DFT results

CaMnF4 (space group I4/mcm) by HSE06 → maximum site-projected spin moment 4.250 μB
Ag3BO3 (space group R32), +2.4% uniaxial strain along [0001] by LDA → volume 13 Å³ per atom; vs experiment: unstrained Ag3BO3 (R32): volume = 13.59 Å³/atom (diffraction)
WSSe, ultrathin sheet, under an in-plane biaxial strain of -1% by Stillinger-Weber (force field) (remark: without LO-TO splitting) → top zone-centre optical mode 482 cm-1
Fe2Pt3Ni3 (space group Cmmm), external pressure of 5 GPa by EAM (force field) → volume 12 Å³ per atom
GeBiInTe4, ultrathin sheet, under an in-plane biaxial strain of +1% by GLLB-SC → hole eff. mass (directional harmonic avg.) 0.396 m₀
BaPbTiO4 (space group I4mm) by MACE-MPA-0 (machine-learned potential) → minimum optical phonon frequency ω_min at the Γ point (imaginary modes negative) -112.1 cm-1
B2 NiAl (space group Pm-3m) by PBE → bulk modulus B 160 GPa; vs experiment: bulk modulus = 158 GPa
ScPb2PS6 (space group Fm-3m), external pressure of 4 GPa by PBEsol → volume 20 Å³ per atom
PbZrO3 (space group P4mm) by PBE → relative total energy (Pm-3m phase taken as zero) -38.17 meV atom⁻¹
zinc blende TaC by r²SCAN → density of states N(E) averaged over approximately E_F ± 0.2 eV 0.313 states/eV per atom, mean carrier speed at the Fermi energy 7.722 10⁵ m/s
ZnSe by HSE06@PBE → calculated energy gap 2.4 eV; vs experiment: band gap = 2.71 eV (direct)
CsCl-type RuZr by PBEsol → E_f -0.6 eV/atom; vs experiment: formation enthalpy = -137 kJ/mol, or -0.712 eV/atom (calorimetry)
GeSi2 (space group Imm2), ε_biax = +0.8% in the (001) plane by LDA → volume 20 Å³ per atom
Ti2CO2 (space group I4/mmm) by r2SCAN+rVV10 → D_calc 3.692 g/cc, average nearest-neighbor distance ⟨d_NN⟩ 2.041 angstrom, lattice parameter a 3.838 angstrom, c-axis lattice parameter 8.532 angstrom, average distance from the O site to its 4 nearest neighbors 2.223 angstrom
ordered Ta0.5Nb0.5N (space group P4/mmm) by r²SCAN → calculated energy gap 0.0 eV
ordered Hf0.5Ti0.5N (space group P4/mmm) by r²SCAN → density of states N(E) averaged over approximately E_F ± 0.2 eV 0.387 states/eV per atom, mean carrier speed at the Fermi energy 7.763 10⁵ m/s